{"compound": "Nb3Te", "space_group": "Pm-3n", "system": "Sc substituting for Nb, 1 in 24", "method": "DFT (r2SCAN)", "ΔE_sub [eV]": -0.2}
{"compound": "SrO4Cl2", "system": "sheet", "method": "DFT (r2SCAN)", "ionization potential (IP) [eV]": 5.0}
{"compound": "BaPdGe", "space_group": "P213", "system": "(001) surface, 13.5 Å film", "method": "DFT-PBEsol", "work function Φ [eV]": 3.1}
{"compound": "FeCo2Pt5Ni2", "space_group": "P4/mmm", "system": "(110) surface, 7.6 Å film", "method": "hybrid DFT (HSE06)", "remark": "doubtful: the cells may be in different spin or electronic states, so their differences needn't come from the stated change", "net magnetization [μB/atom]": 1.2}
{"compound": "GeTiV", "space_group": "P4/nmm", "system": "(001) surface plane, thickness t = 7.0 Å", "method": "r²SCAN+D3(BJ)", "net magnetization [μB/atom]": 0.5}
{"compound": "Co₃Ta", "space_group": "I4/mmm", "system": "(100) surface plane, thickness t = 3.6 Å", "method": "HSE12s", "remark": "doubtful", "work function Φ [eV]": 4.0}
{"compound": "ScCu2Al", "space_group": "Fm-3m", "system": "(110) surface, 6.5 Å film", "method": "MACE-MPA-0 (machine-learned potential)", "γ_surf [J/m2]": 1.4}
{"compound": "NTiV₂", "space_group": "P4/nmm", "method": "PBEsol+DMFT", "long-time d-shell moment in the paramagnet (maximum over sites) [μ_B]": 0.342, "max. instantaneous d moment [μ_B]": 1.918, "quasiparticle mass renormalization": 1.338}
{"compound": "P₂S₃SbY₆", "space_group": "P1̄", "system": "C atom occupying a S lattice site (C_S) (site 2 of 2), 1/9 substitution", "method": "DFT-PBEsol", "near-Fermi-level density of states (DOS, window half-width ≈ 0.4 eV) [states/eV per atom]": 0.276}
{"compound": "La5Ru3Al2", "space_group": "I213", "system": "Ir substituting for Ru, 1 in 12", "method": "DFT (r2SCAN)", "unit-cell edge length a [Å]": 9.960, "average distance from the dopant site to its 6 nearest neighbors [Å]": 2.831, "relative change in volume per atom [%]": 0.284}
{"compound": "Br₂CaHg", "space_group": "R3̄m", "system": "(112̄0) surface plane, thickness t = 4.1 Å", "method": "r²SCAN+SOC", "remark": "doubtful: it includes the strain energy of another functional's geometry", "γ_surf [J/m2]": 0.2}
{"compound": "MnSe (manganese selenide)", "space_group": "Pmm2", "system": "Cr atom occupying a Mn lattice site (Cr_Mn) (7-fold site), 1/12 substitution", "method": "hybrid DFT (HSE06)", "theoretical widest gap in the density of states around EF [eV]": 1.743, "theoretical electronic gap between occupied and empty levels [eV]": 1.743, "net μ_spin per cell [μ_B]": 1, "max. atomic spin moment ms [μ_B]": 4.502, "experiment": "undoped MnSe (NaCl type, Fm-3m): band gap 2.5 eV"}
{"compound": "Pd₂Si (palladium silicide)", "space_group": "P4/nmm", "system": "(100) surface plane, thickness t = 3.7 Å", "method": "SevenNet-l3i5 (machine-learned potential)", "γ_surf [J/m2]": 1.0}
{"compound": "Cd3HgTe4", "space_group": "P3m1", "system": "neutral Cd vacancy (site 2 of 3), 32-atom cell", "method": "TASK", "theoretical widest gap in the density of states around EF [eV]": 1.099, "theoretical electronic gap between occupied and empty levels [eV]": 0.000, "experiment": "Cd0.75Hg0.25Te (alloy, F-43m): optical gap 1.15 eV (film, electrodeposited as x = 0.72, annealed at 300 C with Hg loss, optical absorption)"}
{"compound": "TiRuRhZn", "space_group": "P4mm", "system": "(110) surface, 4.3 Å film", "method": "DFT-PBEsol", "γ_surf [J/m2]": 2.2}
{"compound": "Sr3SiO5", "space_group": "P4/ncc", "system": "Ir substituting for Sr (6-fold site), 1 in 12", "method": "hybrid DFT (HSE06)", "theoretical widest gap in the density of states around EF [eV]": 1.928, "theoretical electronic gap between occupied and empty levels [eV]": 1.928, "net μ_spin per cell [μ_B]": 1}
{"compound": "ordered ZrTe₀.₂₅S₁.₇₅", "space_group": "Cm", "method": "r²SCAN+D3(BJ)", "cell volume per atom [Å³ per atom]": 24}
{"compound": "C₂La₃N₃Rh₂", "space_group": "I4/mmm", "system": "neutral La vacancy defect (Vac_La) (6-fold site), 50-atom supercell", "method": "DFT (r2SCAN)", "average nearest-neighbor outward relaxation at the defect site [Å]": 0.255, "largest displacement of a host atom [Å]": 0.297}
{"compound": "Lu2SiO5", "space_group": "P21/c", "system": "Mn substituting for Si, 1 in 4", "method": "DFT (r2SCAN)", "net μ_spin per cell [μ_B]": 3, "max. atomic spin moment ms [μ_B]": 2.384}
{"compound": "Au2Al", "space_group": "Pnma", "system": "(001) surface, 4.4 Å film", "method": "DFT-PBEsol", "work function Φ [eV]": 4.9}
{"compound": "FrRbCu2Te2", "space_group": "Cm", "system": "(010) surface, 8.7 Å film", "method": "MS-B86bl", "electron affinity χ [eV]": 1.9}
{"compound": "AgCuMoTe₄", "space_group": "P222", "method": "rev-vdW-DF2", "cell volume per atom [Å³ per atom]": 30}
{"compound": "KNbO3", "space_group": "Amm2", "system": "Si substituting for O (6-fold site), 1 in 18", "method": "DFT-PBEsol", "remark": "doubtful: differences from other cells or methods may come from unequal k-meshes, smearings or other settings", "max. atomic spin moment ms [μ_B]": 0.647}
{"compound": "BaC₂Fe₂", "space_group": "I4/mmm", "method": "DFT (r2SCAN)", "unit-cell edge length a [Å]": 3.503, "unit cell dimension c [Å]": 11.24}
{"compound": "Ba₃Ge₄In₂", "space_group": "C2/m", "system": "Ga atom occupying a Ge lattice site (Ga_Ge) (next to 3 In), 1/12 substitution", "method": "DFT-PBEsol", "near-Fermi-level density of states (DOS, window half-width ≈ 0.4 eV) [states/eV per atom]": 0.299}
{"compound": "Al₂BRh₆", "space_group": "Fm3̄m", "system": "In atom occupying an Al lattice site (In_Al), 1/8 substitution", "method": "OFR2", "near-Fermi-level density of states (DOS, window half-width ≈ 0.4 eV) [states/eV per atom]": 0.755}
{"compound": "Ba₂CuO₆W", "space_group": "I4/mmm", "system": "neutral interstitial F atom (Fᵢ), 30-atom supercell", "method": "DFT (r2SCAN)", "largest displacement of a host atom [Å]": 1.531}
{"compound": "ScIn2N3", "space_group": "Immm", "system": "(010) surface, 11.6 Å film", "method": "DFT (r2SCAN)", "electron affinity χ [eV]": 3.2}
{"compound": "MgGeN₂ (magnesium germanium nitride)", "space_group": "I4̄2d", "method": "DFT (r2SCAN)", "theoretical energy band gap [eV]": 3.2, "experiment": "MgGeN2 (Pna21): band gap 4.28 eV (film, optical transmittance)"}
{"compound": "La₄Mg₃", "space_group": "P2/m", "system": "neutral La-on-Mg antisite defect (La_Mg), 28-atom supercell", "method": "hybrid DFT (HSE06)", "near-Fermi-level density of states (DOS, window half-width ≈ 0.4 eV) [states/eV per atom]": 1.049}
{"compound": "FePd₃", "space_group": "I4/mmm", "method": "MEAM (force field)", "cell volume per atom [Å³ per atom]": 14}
{"compound": "tolovkite (IrSbS)", "space_group": "P213", "system": "(001) surface, 6.0 Å film", "method": "r²SCAN+rVV10", "ionization potential (IP) [eV]": 5.1}